compound & space group & system & expt. & method & calculated smallest direct gap [eV] \\
\hline
NaInS₂ & R-3m & +3% equibiaxial strain in (0001), other strain components zero & - & PBEsol & 1.855 \\
fluorite TiO₂ & Fm-3m & - & TiO2 (anatase, I41/amd): smallest direct gap = 3.5 eV & GW (G0W0@LDA) & 2.989 \\
InAlSb2 & R3m & - & - & PBE+D3 & 0.302 \\
tetragonal CaTiO3 & I4/mcm & -3% uniaxial strain along [110] & unstrained CaTiO3 (orthorhombic perovskite, Pnma): smallest direct gap = 3.5 eV (Gamma-Gamma, approximate) & HSE06 & 3.711 \\
4H-SiC & - & under 5 GPa & SiC (3C, F-43m) at ambient pressure: smallest direct gap = 6.0 eV (298 K) & PBE0@PBE & 5.083 \\
In₂CH₂ & I-4m2 & - & - & PBE0 & 2.491 \\
vacancy-ordered double perovskite Cs₂SnCl₆ & - & - & band gap = 3.9 eV (vacancy-ordered double perovskite) & PBE0@PBE & 4.793 \\
PbMgS2 & R3m & at 6 GPa & - & LDA & 1.467 \\
Ta₂O₅ & Cmmm & - & Ta2O5 (Amm2): band gap = 4.0 eV (powder, diffuse reflectance) & r2SCAN & 3.257 \\
MoSSe & P6₃mc & +2.25% equibiaxial strain in (0001), other strain components zero & - & TASK & 1.538 \\
Na3BrI2 & P4/mmm & - & - & LDA (VWN) & 2.290 \\
Ru₂GeSi & P2₁ & - & RuSi0.5Ge0.5 (alloy, P213): band gap = 0.2 eV (electrical transport) & r2SCAN & 0.327 \\